| compound | space group | case | functional | remark | result | observed |
|---|---|---|---|---|---|---|
| Cd5SeTe4 | I-4 | - | WC | doubtful: it includes the strain energy of another functional's geometry | formation energy -0.41 eV/atom | - |
| SrHfN2O8 | P-3 | - | DFT-PBEsol | - | hole mass (harmonic mean over directions) 1.632 m_e | - |
| B8 BaO | - | -2.4% equibiaxial strain in (11-20) | DFT-HSE06 | - | onset of strong absorption (10 per μm) 5.139 eV; reflectance at 589 nm 11.03 %; refractive index at 589 nm 1.994; extinction coefficient at 589 nm 0.000; refractive index at 193 nm 2.495; extinction coefficient at 193 nm 0.804 | unstrained BaO (cubic, Fm-3m): refractive index 1.9841 (single crystal, at 589 nm, 298 K) |
| BaMgS2 | Pmmn | - | DFT-r2SCAN | - | transverse speed of sound in a polycrystal 2.741 km/s; elastic Debye temperature 309.1 K | - |
| InGaS3 | Cmc21 | +0.5% uniaxial strain along [001] | r2SCAN+D3(BJ) | - | volume 22.3 Å³/atom | - |
| NiPd2Sn4 | Cm | -4.5% equibiaxial strain in (010) | DFT-r2SCAN | - | density of states within about 0.2 eV of the Fermi level 0.369 states/eV per atom; energy relative to the unstrained cell 42.85 meV/atom; mean in-plane stress, positive in tension -8.586 GPa | - |
| Ti2Cd3 | Fdd2 | - | DFT-r2SCAN | - | volume 19.6 Å³/atom | - |
| Mo2Se3Te | P3m1 | - | DFT (LDA) | - | computed smallest direct gap 1.006 eV | Mo2Se3Te (alloy, P63/mmc): optical gap 1.42 eV (1 layer, photoluminescence peak) |
| PbCd2S3 | P3m1 | - | N12 | - | computed smallest direct gap 1.701 eV | - |
| CdSnP2 chalcopyrite | - | +5.4% shear deformation between [110] and [001] | DFT-PBEsol | doubtful: the gap is so narrow that the bands may be inverted | mean electron effective mass 0.04 m_e | unstrained CdSnP2 (I-42d): electron mass 0.035 m_e (density-of-states) |
| Ag3BiSe4 | Pc | - | WC | doubtful: it includes the strain energy of another functional's geometry | energy relative to the I-42m order 17.27 meV/atom | - |
| Ag2CdGeSSe3 | Aem2 | - | DFT-HSE06 | - | volume 25.8 Å³/atom | - |